DFT results

- Mg2PdAs in #225: r²SCAN atomic volume 17 Å^3/atom
- Te3Cl2 in C2221: r2SCAN+D4 atomic volume 35 Å^3/atom; vs lab value: Te3Cl2 (P21/c): volume = 30.26 Å³/atom (diffraction)
- LiGaSe2 in #140: HSE06+D3 atomic volume 20 Å^3/atom; vs lab value: LiGaSe2 (Pna21): volume = 22.98 Å³/atom (diffraction)
- LiBaCl3 in #40: r²SCAN atomic volume 26 Å^3/atom
- Zr2Te3Cl8 in #5: HSE06+D3 atomic volume 31 Å^3/atom
- In2Te in #139: r2SCAN+rVV10 atomic volume 29 Å^3/atom
- Sc2RuPt in #225: r²SCAN atomic volume 17 Å^3/atom
- LaGaTeO6 in #149: HSE atomic volume 13 Å^3/atom
- Li2GeS3 in #12: r²SCAN atomic volume 17 Å^3/atom
- RbSn2F5 in Fmm2: r2SCAN+rVV10 atomic volume 18 Å^3/atom
- MnFeAs in #189: r²SCAN atomic volume 14 Å^3/atom; vs lab value: volume = 13.38 Å³/atom (diffraction)
- BiSbAs in P3m1: r2SCAN+rVV10 atomic volume 29 Å^3/atom